According to HSE06, LiNbO3-type zinc tin trioxide has a calculated least direct gap of 3.20 eV, a calculated band gap with spin-orbit coupling of 3.19 eV, a density of 6.87 g/cm³ and an energy above competing phases of 42 meV/atom. Experimentally, it has a band gap of 3.4 eV.
At the HSE06 level, Rb₆SBr₄ (R-3c) shows a calculated least direct gap of 2.69 eV.
According to HSE06, pseudowollastonite-type strontium metasilicate has a calculated least direct gap of 6.47 eV, a density of 3.63 g/cm³ and an energy above competing phases of -67 meV/atom. Experimentally, it has a density of 3.65 g/cm³ (monoclinic).
At the HSE06 level, Hg2CdO2(SeO4) (P-1) shows a calculated least direct gap of 2.73 eV and a calculated band gap with spin-orbit coupling of 2.66 eV.
At the HSE06 level, Cd₂ZnSe₃ (Imm2) shows a calculated least direct gap of 1.65 eV, a density of 5.42 g/cm³ and an energy above competing phases of 8 meV/atom. In the lab, Cd2ZnSe3 (alloy, P63mc) shows a band gap of 1.99 eV (295 K, photoluminescence).
At the HSE06 level, SrWN3 (C2/c) shows a calculated least direct gap of 2.12 eV and a calculated band gap with spin-orbit coupling of 2.10 eV.
At the HSE06 level, In₃GaP₄ (P-43m) shows a calculated least direct gap of 1.64 eV. As measured, In0.75Ga0.25P (P63mc) has a band gap of 1.6 eV (nanostructure, 10 K, photoluminescence assigned to band-to-band emission).
According to HSE06, LuCuS2 (P3m1) has a calculated least direct gap of 3.12 eV, a calculated band gap with spin-orbit coupling of 2.53 eV, a density of 6.31 g/cm³ and an energy above competing phases of -17 meV/atom.
According to HSE06, RbZn₂(BO₃)Cl₂ (R32) has a calculated least direct gap of 5.93 eV, a calculated band gap with spin-orbit coupling of 5.54 eV, a density of 2.90 g/cm³ and an energy above competing phases of -30 meV/atom. When it is measured, the optical gap is 6.25 eV (UV absorption edge).
At the r2SCANh level, AgAlSnS₄ (I-4) shows a calculated least direct gap of 2.90 eV, a calculated band gap with spin-orbit coupling of 2.73 eV, a density of 3.75 g/cm³ and an energy above competing phases of 25 meV/atom.
At the r2SCAN level, Hg₃Al₂Se₆ (C2) shows a calculated least direct gap of 1.11 eV.
According to HSE06, Ba₂ZnV₂O₈ (P2₁/c) has a calculated least direct gap of 5.17 eV.
At the HSE06 level, Bi4Si3O12 (I-43d) shows a calculated least direct gap of 5.46 eV, a calculated band gap with spin-orbit coupling of 4.82 eV, a density of 6.65 g/cm³ and an energy above competing phases of -32 meV/atom. Measurements on it find an optical gap of 4.35 eV (single crystal, transmission cut-off wavelength) and a density of 6.8 g/cm³ (single crystal).
At the HSE06 level, GdB₂O₄(OH) (P2₁) shows a calculated least direct gap of 6.82 eV.
At the HSE06 level, Cd4TeSe3 (Pmm2) shows a calculated least direct gap of 1.25 eV and a calculated band gap with spin-orbit coupling of 1.11 eV.
At the HSE06 level, Mg₄MnO₅ (Immm) shows a calculated least direct gap of 4.22 eV, a density of 4.01 g/cm³ and an energy above competing phases of 20 meV/atom.
According to HSE06, MgZn₂S₃ (Cmc2₁) has a calculated least direct gap of 3.88 eV.
At the HSE06 level, Pb₂Te₅ (P1) shows a calculated least direct gap of 0.45 eV.
At the HSE06 level, YSc₅N₆ (C2/m) shows a calculated least direct gap of 1.85 eV and a calculated band gap with spin-orbit coupling of 0.94 eV.
According to r2SCAN, bismuth scandium oxide (BiScO₃) (R3c) has a calculated least direct gap of 3.66 eV.
According to r2SCAN+rVV10, Na2HgSiTe4 (C2) (no spin) has a calculated least direct gap of 1.81 eV.
According to HSE06, GaAsSe (Pbam) has a calculated least direct gap of 1.96 eV.
At the HSE06 level, LiSrMgGaS₄ (I-4) shows a calculated least direct gap of 4.35 eV.
At the HSE06 level, BiTeSe₃ (P1) shows a calculated least direct gap of 0.92 eV.
According to HSE06, HgZnSe₂ (R3m) has a calculated least direct gap of 0.76 eV.
At the HSE06 level, CdGaSbS (R3m) shows a calculated least direct gap of 0.90 eV and a calculated band gap with spin-orbit coupling of 0.68 eV.
According to HSE06, SrZrF6 (Cmme) has a calculated least direct gap of 8.72 eV and a calculated band gap with spin-orbit coupling of 8.72 eV.
At the HSE06 level, Tl₂SnO₃ (Pnma) shows a calculated least direct gap of 1.96 eV and a calculated band gap with spin-orbit coupling of 1.68 eV.
At the HSE06 level, monocalcium gallate (CaGa₂O₄) (Pna2₁) shows a calculated least direct gap of 4.87 eV.
At the HSE06 level, Pb₂TmSbO₆ (R-3) (remark: 4f levels left out) shows a calculated least direct gap of 4.02 eV and a calculated band gap with spin-orbit coupling of 3.77 eV.
At the HSE06+D3 level, wurtzite-derived beryllium silicon nitride shows a calculated least direct gap of 6.65 eV and a density of 3.34 g/cm³. Experiment gives BeSiN2 (Pna21) a density of 3.24 g/cm³ (298 K, X-ray).
At the HSE06 level, Ba2CaTeO6 (Fm-3m) shows a calculated least direct gap of 5.28 eV and a calculated band gap with spin-orbit coupling of 5.28 eV.